DFT (PBE) predicts that TiPtSi2 (space group Pmn21) has an electronic density of states near the Fermi level (within about 0.2 eV) of 0.426 states/eV per atom. DFT (PBEsol) gives beta-SrSi₂ a formation energy from the elements of -0.43 eV atom⁻¹. In experiments on it, the formation enthalpy is -120.9 kJ/mol (298 K, Knudsen effusion mass spectrometry and weight loss). DFT (PBEsol) predicts that neutral Hᵢ in ZrO₂ (space group No. 29) (24-atom supercell, O-rich conditions) has a defect formation enthalpy ΔHf of 2.10 eV. DFT (PBEsol) predicts that a Ru(0001) slab (film 17.2 angstroms in thickness) has an electronic density of states near the Fermi level (within about 0.2 eV) of 0.953 states/eV per atom. PET-OMat-S (machine-learned potential) gives neutral Cu_Y in Y₂AuCuSb₄ (space group No. 115) (32-site supercell, all Δμ = 0 relative to the elemental phases) a defect formation enthalpy ΔHf of 3.57 eV. DFT (r2SCAN) predicts that In substituting for Ge (site 5 of 5) in GeC (space group Cm) (1 in 15) has a calculated widest DOS gap near the Fermi level EF of 1.994 eV and a calculated highest occupied to lowest unoccupied eigenvalue gap of 0.000 eV. PET-OMAD-S (machine-learned potential) predicts that a Cd₃S₂Se(100) slab (space group No. 44) (film 8.4 angstroms in thickness) has a surface energy of 0.38 J/m². DFT (PBEsol) predicts that neutral v_Al (site 2 of 4) in GaAl₂N₃ (space group No. 156) (48-site supercell, all Δμ = 0 relative to the elemental phases) (remark: doubtful: it includes the strain energy of another functional's geometry) has a defect formation enthalpy ΔHf of 9.22 eV. DFT (PBE) predicts that a Ga₃AlP₃As(010) slab (space group No. 8) (film 5.9 angstroms in thickness) has a surface energy of 0.77 J/m². DFT (PBE) gives a Hf₃Zr₂N₅(100) slab (space group No. 12) (film 14.0 angstroms in thickness) a surface energy of 2.42 J/m². DFT (PBE) gives a SnGe₃(112̄0) slab (space group No. 160) (8.5 Å slab, dangling bonds saturated with H) a surface energy γ relative to the bulk crystal and gas-phase H₂ of 0.327 J/m². DFT (r2SCAN) predicts that a neutral N interstitial in ScIrAs (space group P31m) (27-atom cell) has an electronic density of states near the Fermi level (within about 0.4 eV) of 0.393 states/eV per atom. DFT (PBEsol) predicts that a (111)-oriented film of PtSn₂ (around 11 Å in thickness) has a unit-cell edge length a of 4.566 angstrom, an average nearest-neighbor distance of 2.754 angstrom and a thickness d from the bottommost to the topmost atom of 9.301 angstrom. DFT (LDA) gives a Cd₃ZnS₂Se₂(010) slab (space group No. 8) (film 10.4 angstroms in thickness) (remark: doubtful: it includes the strain energy of another functional's geometry) a surface energy of 0.45 J/m². DFT (PBEsol) predicts that a NiFe(112̄0) slab (space group No. 187) (film 4.9 angstroms in thickness) has an average nearest-neighbor distance of 2.394 angstrom, a film thickness t from the outermost nuclear positions of 3.616 angstrom and a minimum atomic pair distance r_min of 2.386 angstrom. DFT (PBE) predicts that Mn_Ti in TiTaNbC₃ (space group No. 156) (sublattice concentration 1/4) has an electronic density of states near the Fermi level (within about 0.4 eV) of 0.368 states/eV per atom, a spin polarization P close to the Fermi level of -3.74 %, a cell spin magnetic moment of 1.988 Bohr magnetons and a largest on-site spin moment of 2.145 Bohr magnetons. PET-MAD-S 1.6+D3(BJ) (machine-learned potential) predicts that Zr2IrAuSn2 (space group R3m) has a V/N of 21.7 A^3/atom. HSE06@PBE predicts that GeSiO₄ (space group No. 4) has a calculated energy gap of 6.29 eV. r2SCAN+rVV10 predicts that a sheet of NiBr2 (space group R-3m) (1 layer) has an average nearest-neighbor distance of 2.537 angstrom, a thickness d from the bottommost to the topmost atom of 2.840 angstrom and a unit-cell edge length a of 3.641 angstrom. DFT (PBEsol) gives a CoZn(112̄0) slab (space group No. 187) (film 5.1 angstroms in thickness) a surface energy of 1.77 J/m². DFT (r2SCAN) gives P_N (next to 2 Hf and 4 Zr) in HfZr₃N₄ (space group No. 65) (6.25% P doping) a unit-cell edge length a of 6.542 angstrom, a lattice constant b of 9.239 angstrom, a cell length c of 3.261 angstrom, a doped-site bond distance d_avg, averaged over the 6 nearest neighbours of 2.450 angstrom and a per-atom volume change ΔV/V0 of 3.272 %. DFT (PBEsol) gives the (010) surface of RuRhCoAl3 (space group Amm2) (6.2 Å film) a work function Φ of 4.83 eV. DFT (r2SCAN) gives neutral v_Sc in ScAlN₂ (space group No. 115) (supercell of 32 atoms) a cell spin magnetic moment of 3 Bohr magnetons and a largest on-site spin moment of 0.467 Bohr magnetons. MACE-MPA-0 (machine-learned potential) gives BaSr₂Sn₃O₉ (space group No. 164) a bulk modulus B of 137 GPa.